Simulation summary

| compound | space group | case | theory | remark | result | measured |
|---|---|---|---|---|---|---|
| Ag2NiSi2O6 | Fdd2 | - | PBE+U | - | largest spin moment on one atom 1.800 μB | - |
| Li2Ni2SbO6 | C222_1, no. 20 | - | r²SCAN | - | largest spin moment on one atom 1.620 μB | - |
| MgCoO2 | R-3m, no. 166 | - | HSE | - | largest spin moment on one atom 2.625 μB | - |
| SnNiBr4 | - | sheet | GGA-PBE | - | largest spin moment on one atom 1.411 μB | - |
| Lu4Co3Al16 | P4/mmm, no. 123 | - | GGA-PBE | - | largest spin moment on one atom 0.000 μB | - |
| CuZn2O3 | Cm, no. 8 | - | GGA-PBEsol | - | largest spin moment on one atom 0.201 μB | - |
| In2CrNiO6 | P2_1/c, no. 14 | - | r²SCAN | - | largest spin moment on one atom 2.310 μB | - |
| Na3BiCr2O6 | C2/m, no. 12 | - | r²SCAN | - | largest spin moment on one atom 2.910 μB | - |
| NbCrN2 | P4/mmm, no. 123 | under uniaxial strain of +1.5% in the [100] direction | HSE | - | largest spin moment on one atom 2.990 μB | - |
| BaSrTbTaO6 | F-43m, no. 216 | - | GGA-PBE | - | largest spin moment on one atom 5.786 μB | - |
| CoNi3Mn4O12 | C2/m, no. 12 | - | r²SCAN | - | largest spin moment on one atom 2.890 μB | - |
| MnAl2O4 spinel | Fd-3m | -0.8% biaxial strain in the (001) plane | GGA-PBEsol | - | largest spin moment on one atom 3.807 μB; energy relative to the unstrained cell 1.052 meV/atom; mean in-plane stress, positive in tension -2.089 GPa | unstrained MnAl2O4 (cubic, Fd-3m): ordered moment 3.91 μB (for Mn, 4.2 K) |
| Li2NiW2O8 | P-1, no. 2 | (010) in-plane biaxial strain of +1% | LDA+U | - | largest spin moment on one atom 1.734 μB | unstrained Li2NiW2O8 (triclinic, P-1): ordered moment 1.8 μB (for Ni, 1.5 K, neutron powder diffraction) |
| Ba4FeTaO8 | Cmmm | - | PBE+U | - | largest spin moment on one atom 4.290 μB | - |
| Sb2FeGaO6 | R3 | -1.5% biaxial strain in the (0001) plane | GGA-PBE | - | largest spin moment on one atom 3.933 μB; energy relative to the unstrained cell 4.738 meV/atom; mean in-plane stress, positive in tension -3.661 GPa | - |
| CuFeV2O6 | R3 | - | r²SCAN | - | largest spin moment on one atom 4.050 μB | - |
| LiCu3V2F12 | Cmmm, no. 65 | - | r²SCAN | - | largest spin moment on one atom 1.830 μB | - |
| VCr2AlO6 | R3, no. 146 | - | GGA-PBE | not the ground state | largest spin moment on one atom 2.437 μB | - |
| Ni | I4/mmm | - | TPSS | - | largest spin moment on one atom 0.003 μB | Ni (Fm-3m): ordered moment 0.62 μB (for Ni, neutron scattering) |
| TiBiSc2O6 | R3 | - | GGA-PBE | - | largest spin moment on one atom 0.157 μB | - |
| Cr2F3Cl3 | - | sheet, +2.4% in-plane uniaxial strain perpendicular to the shortest lattice vector, other dimensions fixed | GGA-PBEsol | - | largest spin moment on one atom 2.721 μB; energy relative to the unstrained cell 2.536 meV/atom; uniaxial stress, positive in tension 1.263 N/m | - |
| calcite-type VBO3 | R-3c, no. 167 | - | RPBE+U | - | largest spin moment on one atom 1.932 μB | - |
| SrCuVF7 | C2, no. 5 | - | PBE+U | - | largest spin moment on one atom 1.860 μB | - |
| Cu2MnBr6 | - | sheet | GGA-PBEsol | - | largest spin moment on one atom 3.334 μB | - |